When KInS$_{2}$ [C2/c] is calculated with revTPSS, the lattice constant a is 11.102 Å, the lattice constant b is 11.104 Å, the lattice constant c is 15.186 Å and the cell angle β is 100.63 degrees. When monoclinic WO$_{2}$ is calculated with GGA-PBE, the net magnetic moment is 0.0 μB per atom. We ran DFT-LDA on LaNi$_{12}$B$_{6}$ [Cmc2$_{1}$] and found that its lattice constant a is 9.413 Å, its lattice constant b is 7.253 Å and its lattice constant c is 10.853 Å. Experiment gives LaNi12B6 (Cmc21) a = 9.598, b = 7.414, c = 11.075 Å (diffraction, on the paper's own axes). When Pb$_{2}$VO$_{2}$(SeO$_{3}$)$_{2}$Cl [P2$_{1}$] is calculated with HSE06 hybrid DFT, the calculated band gap is 2.7 eV. Experimentally, Pb2VO2(SeO3)2Cl (monoclinic) has a band gap of 2.41 eV. We ran r2SCAN-L on orthorhombic BaI2 [Pnma] and found that its formation energy is -2.0 eV per atom. Measurements on it find a formation enthalpy of -602 kJ/mol (298 K). When bytízite (Cu$_{3}$SbSe$_{3}$) is calculated with MS2, the formation energy is -0.1 eV per atom. Experiment gives it a formation enthalpy of -164 kJ/mol (powder, 298 K, EMF). When ZnSeO$_{3}$ [Pbca] is calculated with AM05, the calculated least direct gap is 4.13 eV. We ran DD-r2SCANH with r2SCAN's spin-orbit coupling on Cs$_{2}$PdSe$_{8}$ [I4$_{1}$/acd] (on the r2SCAN+rVV10 structure) and found that its calculated band gap is 2.4 eV.